At the PBEsol+D3 level, Li2S (P63/mmc) shows a transverse acoustic velocity vT in polycrystalline form of 3.832 km s⁻¹ and an elastic-constant Debye temperature TD of 512.6 K.
At the LDA level, Al3 Co1 Nb2 (R-3m, No. 166) (remark: doubtful: it includes the strain energy of another functional's geometry) shows a heat of formation of -0.4 eV per atom.
At the GFN1-xTB (tight binding) level, CuPt-ordered In2PAs shows a transverse acoustic velocity vT in polycrystalline form of 1.949 km s⁻¹ and an elastic-constant Debye temperature TD of 217.0 K.
At the PBEsol level, Hf1 Si4 Ti1 Zr4 (P4/m, No. 83) shows a density of electronic states g(E) within roughly 0.2 eV on either side of the Fermi level of 0.883 states/eV per atom, a polycrystalline shear modulus in the Voigt-Reuss-Hill approximation of 97.75 GPa, an aggregate Young's modulus Y (VRH) of 239.8 GPa, an elastic constant C11 of 284.8 GPa, an elastic constant C12 of 68.04 GPa and an elastic constant C13 of 101.3 GPa.
At the r²SCAN level, MnCu5As (P4/mmm) (at 5 GPa) shows a ΔV/V of -3.713 %.
At the r²SCAN level, MnCdZn2 (I4/mmm) shows a V/N of 16 Å3/atom.
At the BEEF-vdW level, C6 Nb3 Si2 W1 (P3m1, No. 156) shows a V/N of 13 Å3/atom.
According to PET-OMat-S (machine-learned potential), Cd1 Pb4 S3 Se2 (I4mm, No. 107) has a heat of formation of -0.5 eV per atom.
According to HSE06, Cl6 Cr1 In1 Sn1 (P3, No. 143) has a calculated band-gap energy of 2.7 eV.
According to HSE06, PbGeP2 (I-42d) has a calculated band-gap energy of 0.3 eV.
According to rVV10, RuN3O3Br (P63mc) has a V/N of 18 Å3/atom.
According to HSE06, ZrAgZn (P-62m) (+1.2% shear strain between [0001] and [1-100]) has a density of electronic states g(E) within roughly 0.2 eV on either side of the Fermi level of 0.606 states/eV per atom, a strain energy Es of 0.442 meV/atom and a shearing stress of 0.632 GPa.
According to SCAN, YNi2P2 (P4/nmm) (on the lattice of YIr2P2) has a density of electronic states g(E) within roughly 0.2 eV on either side of the Fermi level of 0.386 states/eV per atom.
According to PBEsol, Ag1 Bi2 F8 (C2/m, No. 12) (at 20 GPa) (remark: doubtful: the average over energy may be far from the value at the Fermi level itself, and can even change the other way) has a density of electronic states g(E) within roughly 0.4 eV on either side of the Fermi level of 0.304 states/eV per atom.
At the r²SCAN level, SmIr3B (Pm-3m) (-1.5% biaxial strain in the (001) plane) shows a V/N of 15 Å3/atom.
According to r²SCAN, Pd6 Se1 (R-3m, No. 166) has a crystal density of 11.06 g/cm3, an average distance from each atom to its closest neighbor of 2.631 Å, a unit cell dimension a of 4.433 Å, a cell parameter along the c axis of 18.98 Å and a mean distance between the selenium site and the 8 closest atoms of 2.680 Å.
According to r²SCAN, Au4 Br8 Li3 Na1 (R-3m, No. 166) (+2.4% biaxial strain in the (0001) plane) has a strain energy Es of 2.080 meV/atom and an avg. in-plane stress (+ = tension) of 0.515 GPa.
According to PBEsol, Hf1 Ta3 Zn8 (P3m1, No. 156) has a V/N of 15 Å3/atom.
According to MACE-MPA-0 (machine-learned potential), BaAu3Ga (I4mm) (remark: without LO-TO splitting) has a highest Γ-point phonon frequency of 158 1/cm.
According to PBEsol, MgTiCl6 (R-3) has a heat of formation of -1.7 eV per atom.
At the PBEsol+DMFT level, Co7 Rh1 (Fm-3m, No. 225) (+4.5% biaxial strain in the (001) plane) shows a largest long-lived d-shell local moment in the paramagnetic state of 1.017 μB, a largest instantaneous d-shell magnetic moment of 1.692 μB and an effective mass enhancement of 2.538.
According to r²SCAN, C1 Ge1 Pb6 (Cmm2, No. 35) has a crystal density of 7.884 g/cm3, an average distance from each atom to its closest neighbor of 2.587 Å, a unit cell dimension a of 3.281 Å, a unit-cell parameter b of 13.56 Å, a cell parameter along the c axis of 12.58 Å and an average distance from the Pb site to its first coordination shell of 3.078 Å.
At the PET-OMat-S+D3(BJ) (machine-learned potential) level, H3 Sb1 (Ama2, No. 40) shows a V/N of 16 Å3/atom.
According to r2SCAN+rVV10, Ge1 S1 Sc4 Te6 (P-3m1, No. 164) has a crystal density of 5.199 g/cm3, an average distance from each atom to its closest neighbor of 2.851 Å, a unit cell dimension a of 4.060 Å, a cell parameter along the c axis of 23.50 Å and a mean distance between the scandium site and the 6 closest atoms of 2.880 Å.
According to PBEsol, Cd2 Mg2 S3 Se1 (Amm2, No. 38) has a V/N of 24 Å3/atom.
According to MS0, Ge1 O4 Si1 (Fdd2, No. 43) (+3% uniaxial strain along [001], other dimensions held) has a harmonic mean of the directional hole effective masses of 2.417 m_0.
At the r2SCAN+rVV10 level, CrFCl2 (Immm) (+2% biaxial strain in the (001) plane) shows a magnetic moment per atom of 0.8 μB/atom.
According to PBEsol+DMFT, Fe1 Ir1 Pt6 (I4/mmm, No. 139) (-1% biaxial strain in the (001) plane) has a largest long-lived d-shell local moment in the paramagnetic state of 2.831 μB and a largest instantaneous d-shell magnetic moment of 3.006 μB.
At the r2SCAN+rVV10 level, Al6 Co1 Ni2 Pt3 (Pm, No. 6) (on the lattice of CoNi2Cu3Al6) shows a density of electronic states g(E) within roughly 0.4 eV on either side of the Fermi level of 0.337 states/eV per atom, a near-EF spin polarization of -8.08 % and a maximum local spin moment of 1.099 μB.
According to rev-vdW-DF2, B2 C8 Cd1 N8 (P-3m1, No. 164) has a polycrystalline shear modulus in the Voigt-Reuss-Hill approximation of 6.41 GPa, an aggregate Young's modulus Y (VRH) of 17.09 GPa, an elastic constant C11 of 30.84 GPa, an elastic constant C12 of 16.26 GPa and an elastic constant C13 of 8.34 GPa.
At the PBEsol level, Hf3NbAl12 (Im-3m) shows a density of electronic states g(E) within roughly 0.4 eV on either side of the Fermi level of 0.499 states/eV per atom.
At the r²SCAN level, Cu1 Nb1 O3 (C2/m, No. 12) shows a V/N of 14 Å3/atom. As measured, it has a volume of 13.54 Å³/atom (diffraction).